Computed values

r²SCAN run on Ta2MoGe2Si4 in C2, No. 5, at 3 GPa finished: volume = 14.4 Å³/atom
optB88-vdW run on Ag2Pd3Sn in C2/m, No. 12 finished: volume = 17.1 Å³/atom
HSE run on NaScSe2 in P3m1 finished: volume = 25.5 Å³/atom
WC run on Rb2LiCrI6 in P-3m1, -2.25% biaxial strain in the (0001) plane finished: volume = 36.0 Å³/atom
PBEsol+D3 run on Rb2K2CdP2 in R-3m, No. 166 finished: volume = 36.1 Å³/atom
GGA-PBEsol run on ScHf3C2Te2 in P-6m2, No. 187 finished: volume = 17.2 Å³/atom
rev-vdW-DF2 run on YAgSTe in R-3m, No. 166 finished: volume = 25.4 Å³/atom
GGA-PBEsol run on Ag2P2Se7 in C2/m, No. 12 finished: volume = 25.0 Å³/atom
r²SCAN run on NiGaO3 in P6_3/mmc, No. 194 finished: volume = 10.0 Å³/atom
LDA run on C6H8N3S5Re in P-1, No. 2 finished: volume = 12.3 Å³/atom
r²SCAN+rVV10 run on Sn2As2Se5 in P-3m1, No. 164, P-3m1 order with 0% unlike pairs finished: volume = 24.4 Å³/atom
r²SCAN run on Al4SiC4 in P63mc, -3% biaxial strain in the (0001) plane finished: volume = 10.6 Å³/atom [experiment: unstrained Al4SiC4 (P63mc): volume = 11.20 Å³/atom (298 K, diffraction)]